{"formula": "RaSrSF2", "sg": "P4/nmm", "xc": "HSE06", "calculated energy band gap [eV]": 3.8}
{"formula": "LiHgVO4", "sg": "P1", "xc": "r2SCAN", "calculated energy band gap [eV]": 3.1}
{"formula": "GaTeI", "sg": "P3m1", "xc": "HSE06", "calculated energy band gap [eV]": 1.7}
{"formula": "wolframite-type iron orthoniobate", "xc": "HSE06", "calculated energy band gap [eV]": 3.9, "measured": "optical gap = 2.04 eV (monoclinic, powder, diffuse reflectance)"}
{"formula": "Th2GeTe2", "sg": "R-3m", "xc": "r2SCAN+rVV10", "calculated energy band gap [eV]": 0.3}
{"formula": "ZnAl2Sb2Te", "sg": "Imm2", "xc": "DD-RSH-CAM with spin-orbit coupling", "calculated energy band gap [eV]": 1.9}
{"formula": "Sn2P2S6", "sg": "Cc", "xc": "r2SCAN+rVV10", "calculated energy band gap [eV]": 2.4}
{"formula": "TlRe3Te4Cl2", "sg": "P-1", "xc": "r2SCAN+rVV10", "calculated energy band gap [eV]": 0.9}
{"formula": "zircon-type lanthanum orthophosphate", "xc": "DD-r2SCANH with spin-orbit coupling", "calculated energy band gap [eV]": 9.1, "measured": "LaPO4 (P21/c): optical gap = 8.0 eV (host exciton creation energy near 10 K)"}
{"formula": "Cs2MgHfTe4", "sg": "C222", "xc": "HSE06", "calculated energy band gap [eV]": 2.4}
{"formula": "Cs4CdNi3F12", "sg": "R-3m", "xc": "r2SCAN+U", "calculated energy band gap [eV]": 4.9}
{"formula": "Li6BeON2", "sg": "R-3m", "xc": "HSE06", "calculated energy band gap [eV]": 3.4}